How well do first-principles methods describe rhombohedral BaTiO3?

Lattice constant a. Calculations give 5.678 Å with r²SCAN, 5.649 Å with PBEsol, 5.664 Å with HSE06, 5.601 Å with LDA and 5.748 Å with PBE. Experiment gives 5.654 Å (diffraction), 5.654 Å (diffraction) and 5.656 Å (rhombohedral, hexagonal axes).

Highest zone-center phonon (calculated without LO-TO splitting). Calculations give 539.9 cm⁻¹ with PBE, 511.4 cm⁻¹ with PET-OMAD-S (machine-learned potential), 536.5 cm⁻¹ with r²SCAN+D3(BJ)-ATM, 511 cm⁻¹ with LDA, 517 cm⁻¹ with PBEsol, 536.4 cm⁻¹ with CHGNet 0.3.0+D3(BJ) (machine-learned potential), 528.5 cm⁻¹ with PET-OMat-S+D3(BJ) (machine-learned potential), 541 cm⁻¹ with r²SCAN, 552 cm⁻¹ with r²SCANh, 539.8 cm⁻¹ with MACE-MPA-0 (machine-learned potential), 534.4 cm⁻¹ with SevenNet-0 (machine-learned potential), 567.4 cm⁻¹ with RPBE and 560 cm⁻¹ with HSE06. Measurements give 522 cm⁻¹ (single crystal, Raman scattering).

Bulk modulus. Calculations give 94.51 GPa with SevenNet-l3i5 (machine-learned potential), 124 GPa with r²SCAN+rVV10, 102.8 GPa with MACE-MPA-0 (machine-learned potential), 94.65 GPa with PBE, 124.1 GPa with PBEsol, 144 GPa with LDA, 108.5 GPa with HSE06, 114.5 GPa with PET-OMAD-S (machine-learned potential), 109.8 GPa with N12 and 115 GPa with r²SCAN. Measurements give 124 GPa (rhombohedral perovskite, 175 K, high-pressure neutron powder diffraction).